Simulation summary

crystal; space group; case; method; remark; calculated bandgap [eV]; measured
Y₂Mn₂Ga₂B; No. 12; -0.5% biaxial strain in the (100) plane; HSE06; -; 0.00; -
disodium disulfide; No. 64; +1.5% shear strain between [100] and [010]; r2SCAN; doubtful: it relaxed to a cell whose proportions differ from the given one's by over 8%; 2.24; -
Rb4HfSe4; I-42m; -; PBEsol; -; 2.19; -
Y₂MoCo₂; No. 71; -; BEEF-vdW; -; 0.00; -
Cd6SiO8; Fm-3m; at 2 GPa; HSE06; -; 1.41; -
CsCl-type indium(II) telluride; -; at 6 GPa; LDA; -; 0.00; InTe (tetragonal TlSe-type, I4/mcm) at ambient pressure: band gap = 0.4 eV (77 K, scanning tunnelling spectroscopy)
BaSr₂Li₄; No. 71; -; HSE06; doubtful: it relaxed to a cell whose proportions differ from the given one's by over 8%; 0.00; -
Hf₂VS₂Se₄; No. 164; +1.6% uniaxial strain along [0001]; HSE06+D3(BJ); doubtful; 0.49; -
YGe2; I4/mmm; -; MS2; -; 0.00; YGe2 (phase not stated): band gap = 0 eV (a metal, no gap)
GeCl₃; No. 148; -; GW (G0W0 from r²SCAN); -; 6.77; -
Cd₂HgO₃; No. 44; -; GAM; -; 0.00; -
D1a MoNi₄; -; -; optB86b-vdW; -; 0.00; band gap = 0 eV (metallic, no gap)